Computed values

formula  space group  system  lab value  theory  result
rhombohedral Rh2SbTe6  R-3  -  -  r²SCAN+rVV10  magnetic moment 0.00 μ_B/atom
Zr6Co2C5N  Pmmm  -  -  DFT-PBEsol  largest site-resolved magnetic moment 0.97 Bohr magnetons; μ_0M 0.00 T; absolute spin polarisation at the Fermi level 0.00 %; energy change from FM to the most stable non-FM ordering -17 meV per magnetic atom
tetragonal AlZnMgLiTe4  I-4  -  -  DFT-HSE06  theoretical bandgap energy 3.06 eV
monoclinic CaAs2Se4  C2  -  -  DFT-r2SCAN  cell volume per atom 28.7 Å3/atom
monoclinic ZnV5P4O16  C2/m  -  -  r²SCAN+U  cell volume per atom 10.3 Å3/atom
SrNi5  Cmcm  (110) surface  -  DFT-r2SCAN  surface energy γ 1.19 J/m2
monoclinic AlLiB4C4  P2_1/c  -  -  DFT-r2SCAN  shear modulus 131 GPa; E 307 GPa
orthorhombic ordered Sn0.8Ge0.2  Imma  start: HSE06  -  G₀W₀@HSE06 with spin-orbit coupling  class margin from G₀W₀ quasiparticle energies 0.76 eV; E_inv (G0W0, negative for inverted bands) -0.76 eV; persistent inversion energy in the single-shot GW approximation -0.76 eV
trigonal diyttrium carbide  P-3m1  -  Y2C (R-3m): volume 22.71 Å³/atom (diffraction)  DFT-r2SCAN  cell volume per atom 23.5 Å3/atom
monoclinic GeTaWS7  Pm  -  -  r²SCAN+rVV10  magnetic moment 0.00 μ_B/atom
monoclinic V5O8  Cc  -  -  r²SCAN+U  bulk modulus K 171 GPa
trigonal CoFe7Zr4  P-3m1  -  -  DFT-r2SCAN  cell volume per atom 14.9 Å3/atom
trigonal CrCo2Li3O6  P-3m1  -  -  r²SCAN+U  bulk modulus K 155 GPa
AgTaSb2S6  Pmc21  -  -  r²SCAN+rVV10  crystal density 5.22 g/cm³; cohesive energy of the solid 4.08 eV/atom
triclinic RuAuF7  P-1  -  -  a learned potential, on a structure that the potential relaxed and DFT didn't  MLIP-relaxed volume (no DFT relaxation) 14.89 Å3/atom; E_f (MLIP energy and geometry, not DFT-relaxed) -1.315 eV/atom; MLIP energy above competing phases (MLIP-relaxed structure, no DFT relaxation) 32 meV/atom
orthorhombic ZnSc2Ge3  Amm2  without spin polarization  -  DFT-r2SCAN  E_form -0.51 eV/atom